Calculated properties

Ga3InS3Se in #156 was studied in PBE+D3(BJ), where its V/N equals 24 Å³/atom.
In experiments on LiGe (I41/a), the volume is 17.23 Å³/atom (293 K, diffraction). lithium germanide (LiGe) in #88 was studied in DFT (PBE), where its V/N equals 18 Å³/atom.
Within DFT (PBEsol), CHf2N2Zr in #6 is found to have a V/N of 12 Å³/atom.
In the lab, CrB4 (Immm) shows a volume of 7.45 Å³/atom (diffraction). oP10-chromium tetraboride was studied in PET-OMat-S (machine-learned potential), where its V/N equals 7 Å³/atom.
Within PBE+D3(BJ), PbHgTe2 in R3m is found to have a V/N of 37 Å³/atom.
Within DFT (PBE), magnesium orthostannate in #55 is found to have a V/N of 12 Å³/atom.
antifluorite magnesium germanide was studied in r2SCAN meta-GGA, where its V/N equals 21 Å³/atom.
magnesium antimonide (MgSb2) in #11 was studied in PET-MAD-S 1.6 (machine-learned potential) (remark: doubtful: it relaxed to a cell whose proportions differ from the given one's by over 8%), where its V/N equals 30 Å³/atom.
Within DFT (PBE), Al3As2InP2 in #6 is found to have a V/N of 23 Å³/atom.
tantalum niobium carbide (TaNb3C4) in #221 was studied in PET-OMAD-S (machine-learned potential), where its V/N equals 11 Å³/atom.
CGeSi8Sn6 in #38 was studied in DFT (PBE), where its V/N equals 24 Å³/atom.
Sc4InN5 in I4/mmm was studied in DFT (PBEsol), where its V/N equals 11 Å³/atom.